Calculated properties

Within DFT (r2SCAN), RbVO2(SeO4)·3H2O (space group P21) is found to have an electron occupation of the 4p subshell per selenium atom of 1.4, an occupied Se 4p band center relative to the valence band maximum of -5.39 eV, an electron occupation of the 2p subshell per oxygen atom of 4.9 and an occupied O 2p band center relative to the valence band maximum of -2.44 eV. AgSn2Sb (space group R-3m) was studied in r2SCAN+rVV10, where its unscreened Drude plasma frequency ħω_p equals 7.42 eV, its minimum Drude plasma frequency over polarization directions equals 7.20 eV, its first (lowest) plasmon energy equals 13.08 eV, its −ε1/ε2 at 633 nm equals 1.1, its solar energy absorption of an opaque layer equals 17 % and its daylight transmission at 10 nm thickness equals 14 %. Within DFT (r2SCAN), LaNi2Al9 (space group P6/mmm) is found to have a modulus of the nickel nuclear quadrupole coupling e²Qq/h of 8.62 MHz and a frequency of the uppermost Ni NQR line of 4.31 MHz. Cr2AlB2 (space group P4/mbm) was studied in DFT (r2SCAN), where its Im ε_inter at ħω = 0.5 eV equals 25, its Im ε_inter at ħω = 0.75 eV equals 15, its Im ε_inter at ħω = 1 eV equals 12, its Im ε_inter at ħω = 1.25 eV equals 12, its Im ε_inter at ħω = 1.5 eV equals 23 and its Im ε_inter at ħω = 2 eV equals 32. Ba2N2I (space group C2/c) was studied in hybrid DFT (HSE06), where its calculated smallest valence-to-conduction band separation at the same k-point equals 0.76 eV. Within r2SCAN+rVV10, Li2CeThTe4 (space group P2/m) is found to have a Vzz at the Th nucleus of -2.82 ×10²¹ V/m², a (Vxx − Vyy)/Vzz at the Th site of 0.08, a modulus of the thorium nuclear quadrupole coupling e²Qq/h of 212 MHz and a frequency of the uppermost Th NQR line of 63.6 MHz. ZnZr6N4 (space group Cmcm) was studied in DFT (r2SCAN), where its unscreened Drude plasma frequency ħω_p equals 3.20 eV, its minimum Drude plasma frequency over polarization directions equals 2.16 eV, its first (lowest) plasmon energy equals 15.73 eV, its −ε1/ε2 at 633 nm equals 0.21, its solar energy absorption of an opaque layer equals 42 % and its daylight transmission at 10 nm thickness equals 27 %. C15H13FN2S (space group P-1) was studied in r2SCAN+rVV10, where its Vzz at the S nucleus equals -27.0 ×10²¹ V/m², its (Vxx − Vyy)/Vzz at the S site equals 0.64, its modulus of the sulfur nuclear quadrupole coupling e²Qq/h equals 45.3 MHz, its frequency of the uppermost S NQR line equals 24.2 MHz, its Vzz at the F nucleus equals 27.2 ×10²¹ V/m² and its (Vxx − Vyy)/Vzz at the F site equals 0.17. Within DFT (r2SCAN), Nd2Re3Si5 (space group P4/mnc) is found to have a volume of 17.3 Å3/atom. As measured, Nd2Re3Si5 (P4/mnc) has a volume of 17.10 Å³/atom (diffraction). The 121Sb Mössbauer spectrum of Sc5Ni2Sb (space group I4/mcm) was studied in DFT (r2SCAN), where its Sb Mössbauer isomer shift with respect to InSb equals 1.83 mm/s, its Sb Mössbauer quadrupole coupling constant e²qQ equals -0.50 mm/s, its Vzz at the Sb nucleus equals 1.15 ×10²¹ V/m² and its (Vxx − Vyy)/Vzz at the Sb site equals 0.00. CaIrZn3 (space group P4/nmm) was studied in DFT (r2SCAN), where its unscreened plasma frequency equals 3.96 eV, its root mean square (RMS) electron velocity on the Fermi surface equals 5.29 ×10⁵ m/s, its interconnect figure of merit ρλ equals 17.7 ×10⁻¹⁶ Ω m², its minimum unscreened plasma frequency equals 3.94 eV, its largest principal plasma frequency equals 3.97 eV and its resistivity–mean free path product along the best axis equals 14.4 ×10⁻¹⁶ Ω m². HfTi3N2 (space group P-3m1) was studied in DFT (r2SCAN), where its unscreened Drude plasma frequency ħω_p equals 2.82 eV, its minimum Drude plasma frequency over polarization directions equals 2.61 eV, its first (lowest) plasmon energy equals 15.54 eV, its solar energy absorption of an opaque layer equals 49 %, its daylight transmission at 10 nm thickness equals 27 % and its bandwidth of hyperbolic dispersion equals 0.00 eV.